First-principles data

1. MoTe2 (C2/m): r²SCAN+rVV10 compression modulus 38 GPa; vs observed: MoTe2 (P63/mmc): bulk modulus = 39.4 GPa (by x-ray diffraction under pressure, on a powder)
2. Zr3Te2Se (R32): PET-OMat-S (machine-learned potential) compression modulus 106 GPa
3. Hf4Mo (R-3m): SG4 compression modulus 129 GPa
4. BaCa3Te4 (Cmmm): DFT-HSE06 compression modulus 37 GPa
5. TiVGe2 (Pmm2): DFT-PBEsol compression modulus 149 GPa
6. chalcopyrite CuInS2: DFT-PBEsol compression modulus 76 GPa; vs observed: bulk modulus = 75 GPa
7. MgMnSn2O6 (R3): SevenNet-l3i5 (machine-learned potential) compression modulus 139 GPa
8. PdO2F (C222_1): DFT-PBEsol compression modulus 76 GPa
9. Sr2AuIn (Amm2): DFT-HSE06 compression modulus 30 GPa
10. BaCuTeO6 (P-31c): MACE-MPA-0 (machine-learned potential) compression modulus 80 GPa
11. PdCu5Sn2 (Pmm2): SevenNet-l3i5 (machine-learned potential) compression modulus 114 GPa
12. HgZnTe2 (P6_3mc): PET-OMAD-S (machine-learned potential) compression modulus 44 GPa